Formula & Symmetry & System & Method & Remark & Atomic volume [Å3/atom] & experiment \\
\hline
Sn$_4$Ge$_2$SeTe$_5$ & P3m1 & -1.5% (0001) biaxial strain & GGA-PBEsol & - & 28.2 & - \\
Sr2SnTiO6 & Fm-3m & - & GGA-PBEsol & - & 12.6 & - \\
WTiSi$_2$ & Pmc2$_1$ & -1.5% [010] uniaxial strain & r²SCAN & - & 14.2 & - \\
GaScAl$_2$O$_6$ & Imm2 & - & MACE-MPA-0 (machine-learned potential) & - & 9.6 & - \\
Cu2SSe & P3m1 & at 5 GPa & GGA-PBEsol & - & 17.0 & - \\
CsRbGe2I6 & P4/mmm & - & PET-OMat-S+D3(BJ) (machine-learned potential) & - & 41.1 & - \\
Cd$_3$ZnSe$_4$ & P2$_1$ & +0.5% [001] uniaxial strain & r²SCAN & - & 27.3 & - \\
NdCrO3 & Pm-3m & - & GGA-PBEsol & not the ground state & 11.0 & volume = 11.77 Å³/atom (diffraction) \\
Al$_2$PSb & P4/mmm & - & optB88-vdW & - & 21.2 & - \\
W$_2$Mo$_2$SSe$_7$ & Cm & -1.5% (100) biaxial strain & PBE+D3(BJ) & - & 19.0 & - \\
Hf$_2$TiSiO$_8$ & I$\bar{4}$m2 & - & r²SCAN & - & 11.4 & - \\
B1 InN & - & - & DFT-LDA & - & 12.4 & InN (P63mc): volume = 15.39 Å³/atom (diffraction) \\
Fe4CoPtNi2 & P4mm & - & GGA-PBE & - & 12.2 & - \\
PdAu & R-3m & +0.5% biaxial strain in the (0001) plane & GGA-PBEsol & - & 16.0 & - \\
A15 V$_3$Ge & Pm$\bar{3}$n & +0.75% [001] uniaxial strain & PET-OMat-S (machine-learned potential) & - & 13.5 & unstrained V3Ge (Pm-3n): volume = 13.61 Å³/atom (diffraction) \\
Na4MgAu & I422 & +1.5% biaxial strain in the (110) plane & GGA-PBEsol & - & 28.1 & - \\
Fe$_3$Pt$_2$Ni$_3$ & P4mm & - & EAM (force field) & - & 11.6 & - \\
wurtzite SiGe & P63mc & -0.75% uniaxial strain along [1-100] & GGA-PBEsol & - & 21.1 & - \\
Mg$_2$CdCaS$_4$ & Cm & - & GGA-PBE & - & 26.4 & - \\
NbW3Se8 & P-6m2 & - & GFN1-xTB (tight binding) & - & 18.6 & - \\
CuCd$_2$ZnO$_4$ & Pm & - & SevenNet-0 (machine-learned potential) & - & 14.3 & - \\
Co$_2$NF & P$\bar{4}$m2 & - & GGA-PBEsol & - & 10.0 & - \\
GaB$_4$N$_5$ & R3m & -1% (10$\bar{1}$0) biaxial strain & PET-OMat-S (machine-learned potential) & - & 6.9 & - \\
NaLiBi$_2$O$_6$ & R3 & - & GGA-PBEsol & - & 12.6 & - \\